Simulation summary

## MgNi3Si2 (Imma)
DFT-r2SCAN results
magnetic moment per atom: 0.00 Bohr magnetons per atom

## Mg₂Tl (P6̄2m)
DFT-r2SCAN results
magnetic moment per atom: 0.00 Bohr magnetons per atom

## Ta3Nb3Sn2 (R32)
DFT-r2SCAN results
magnetic moment per atom: 0.00 Bohr magnetons per atom

## Pd₂Au₇ (P3̄1m)
DFT-r2SCAN results
magnetic moment per atom: 0.00 Bohr magnetons per atom

## Rb₃MgH₅ (I4/mcm)
r²SCAN+rVV10 results
magnetic moment per atom: 0.00 Bohr magnetons per atom

## Fe₂O(BO₃) warwickite (P2₁/c)
r²SCAN+U+rVV10 results
magnetic moment per atom: 0.00 Bohr magnetons per atom

## BiInSe (Pnma)
r²SCAN+rVV10 results
magnetic moment per atom: 0.00 Bohr magnetons per atom

## IGZO (P2₁/m)
DFT-HSE06 results
magnetic moment per atom: 0.00 Bohr magnetons per atom

## Fe₃Pd₈ (C2/m)
DFT-r2SCAN results
magnetic moment per atom: 1.11 Bohr magnetons per atom

## Fe(SeO₃)F (P2₁/c)
r²SCAN+U results
magnetic moment per atom: 0.00 Bohr magnetons per atom

## Fe₇Co₄Ga (P4/mmm)
DFT-r2SCAN results
magnetic moment per atom: 2.12 Bohr magnetons per atom

## CuBCl₄ (P4̄2c)
r²SCAN+rVV10 results
magnetic moment per atom: 0.00 Bohr magnetons per atom

## HfCuSiAs (P4/nmm)
rev-vdW-DF2 results
magnetic moment per atom: 0.00 Bohr magnetons per atom

## six-layer hexagonal barium ruthenium trioxide
DFT-r2SCAN results
magnetic moment per atom: 0.40 Bohr magnetons per atom
experimental value: BaRuO3 (3C cubic perovskite, Pm-3m): saturation moment per atom 0.16 μB

## TlSbP₂Se₆ (P2₁)
r²SCAN+rVV10 results
magnetic moment per atom: 0.00 Bohr magnetons per atom

## Ta₄GaSi (P4/mcc)
DFT-r2SCAN results
magnetic moment per atom: 0.00 Bohr magnetons per atom

## Tl₂CdSnTe₄ (I4̄2m)
DFT-r2SCAN results
magnetic moment per atom: 0.00 Bohr magnetons per atom

## Bi3InSe6 (R3m)
r²SCAN+rVV10 results
magnetic moment per atom: 0.00 Bohr magnetons per atom

## Sr₄Ga₃Ge (Amm2)
DFT-r2SCAN results
magnetic moment per atom: 0.00 Bohr magnetons per atom

## HfZr₃N (Pmn2₁)
DFT-r2SCAN results
magnetic moment per atom: 0.00 Bohr magnetons per atom

## double perovskite Sr₂CaMoO₆
DFT-r2SCAN results
magnetic moment per atom: 0.00 Bohr magnetons per atom

## Sc3Rh7P4 (C2/m)
r²SCAN+rVV10 results
magnetic moment per atom: 0.00 Bohr magnetons per atom

## BaRhSn (P2₁/c)
DFT-r2SCAN results
magnetic moment per atom: 0.00 Bohr magnetons per atom

## Ge₂As₂Se₅ (P3̄m1)
rev-vdW-DF2 results
magnetic moment per atom: 0.00 Bohr magnetons per atom

## ScMoB₄ (Pmma)
DFT-r2SCAN results
magnetic moment per atom: 0.00 Bohr magnetons per atom

## cadmium hafnate (R3̄)
DFT-r2SCAN results
magnetic moment per atom: 0.00 Bohr magnetons per atom

## Th4BS3 (Cmmm)
DFT-r2SCAN results
magnetic moment per atom: 0.00 Bohr magnetons per atom

## Ti₂PbSi₃ (Pmmn)
DFT-r2SCAN results
magnetic moment per atom: 0.00 Bohr magnetons per atom

## Ge5Se6 (C2/m)
r²SCAN+rVV10 results
magnetic moment per atom: 0.00 Bohr magnetons per atom

## MgMnB₂O₅ (P1̄)
r²SCAN+U results
magnetic moment per atom: 0.00 Bohr magnetons per atom

## V2O5 (C2/m)
r²SCAN+rVV10 results
magnetic moment per atom: 0.00 Bohr magnetons per atom

## CoIr₂ (Immm)
DFT-r2SCAN results
remark: the magnetic order is undecided
magnetic moment per atom: 0.54 Bohr magnetons per atom